First-principles data

* Mg2Hg4TeSSe4 (C2/m, No. 12): DFT (PBEsol) V/N 23 Å3/atom
* NaMg2AlTe4 (I-42m, No. 121), P = 1.5 GPa: DFT (PBEsol) V/N 32 Å3/atom
* rhombohedral Sb2Te3: SCAN+rVV10 V/N 32 Å3/atom [lab value: volume 31.24 Å³/atom (diffraction)]
* V2CSn (R-3m, No. 166): DFT-LDA V/N 13 Å3/atom
* BiSbSTeSe (Cm, No. 8), -1% equibiaxial strain in (100): r²SCAN+D4 V/N 29 Å3/atom
* Si4C3Ge (Pmm2): DFT-LDA V/N 12 Å3/atom
* Cs3SO4F (P-43m, No. 215): SevenNet-0 (machine-learned potential) V/N 24 Å3/atom
* Cs3InCl6 (R-3, No. 148): PET-OMAD-S (machine-learned potential) V/N 36 Å3/atom
* SrNbSbO6 (Cm, No. 8): DFT (PBEsol) V/N 15 Å3/atom
* SrAgCuZn (R3m): r2SCAN meta-GGA V/N 22 Å3/atom
* AgCuAl2S4 (I-42m): AM05+U V/N 19 Å3/atom
* CaPt3B (P-6m2, No. 187): vdW-DF-C09 V/N 15 Å3/atom
* In3Ga3S3TeSe2 (P31m): DFT-LDA V/N 25 Å3/atom
* Ca2Ta2O7 (Fd-3m, No. 227), -1.5% strain applied along the [111] axis: PET-OMat-S (machine-learned potential) V/N 13 Å3/atom [lab value: unstrained Ca2Ta2O7 (Fd-3m): volume 12.67 Å³/atom (diffraction)]
* In3AlN3As (Cm, No. 8): HSE06 hybrid DFT V/N 17 Å3/atom
* FrAu3Se2 (C2/m, No. 12): PET-MAD-S 1.6+D3(BJ) (machine-learned potential) (remark: doubtful: it relaxed to a cell whose proportions differ from the given one's by over 8%) V/N 30 Å3/atom